DFT results

Bi₂SiO₅ (space group Cmc2₁), -2% [100] uniaxial strain
functional: DD-r²SCANH
calculated minimum direct band gap: 4.678 eV

ordered In₀.₆Ga₀.₄P₀.₆As₀.₄ (space group R3m)
functional: DFT-HSE06
calculated minimum direct band gap: 0.748 eV
orientationally averaged effective hole mass (harmonic average): 0.167 m_0

Cu₃AsS₄ (space group P4̄3m), [110] axis strained by +2%, remaining dimensions unchanged
functional: HISS
remark: doubtful
calculated minimum direct band gap: 1.419 eV
experiment: unstrained Cu3AsS4 (Pmn21): smallest direct gap 1.44 eV (optical and photocurrent spectra)

Ba₂ScO₃F (space group P4/nmm), [001] axis strained by -2.4%, remaining dimensions unchanged
functional: HSEsol
calculated minimum direct band gap: 5.242 eV
energy difference ΔE with respect to the unstrained lattice: 4.461 meV atom⁻¹
uniaxial stress (+ tensile, − compressive): -3.881 GPa

post-perovskite MgGeO₃, ε_biax = -2% in the (010) plane
functional: DFT-r2SCAN
calculated minimum direct band gap: 4.054 eV
experiment: unstrained MgGeO3 (Pbca): optical gap 5.68 eV (polycrystal, 295 K, diffuse reflectance)

LiLa₂CuO₂S₂ (space group P4̄m2), ε_biax = -1.6% in the (100) plane
functional: GW (G0W0 from HSE06)
calculated minimum direct band gap: 3.474 eV

Sr₂AlO₃H (space group I4mm), pressure: 12 GPa
functional: DFT-PBEsol
calculated minimum direct band gap: 4.458 eV

tin zirconium fluoride (Sn₂ZrF₈) (space group C2/m), (001) biaxial strain, ε∥ = +2.4%, ε⊥ = 0
functional: DD-RSH-CAM
calculated minimum direct band gap: 7.210 eV

copper indium chloride (CuInCl₄) (space group I4̄)
functional: r²SCAN+D3(BJ)+SOC
calculated minimum direct band gap: 1.461 eV

BaSrZnTeO₆ (space group F4̄3m)
functional: DFT-HSE06
calculated minimum direct band gap: 3.014 eV

MgGa2SiN4 (space group I-42m), +1.5% biaxial strain in the (001) plane
functional: DFT-HSE06
calculated minimum direct band gap: 4.219 eV

scandium gallium nitride (Sc₂GaN₃) (space group Cmcm)
functional: HISS+SOC
calculated minimum direct band gap: 2.485 eV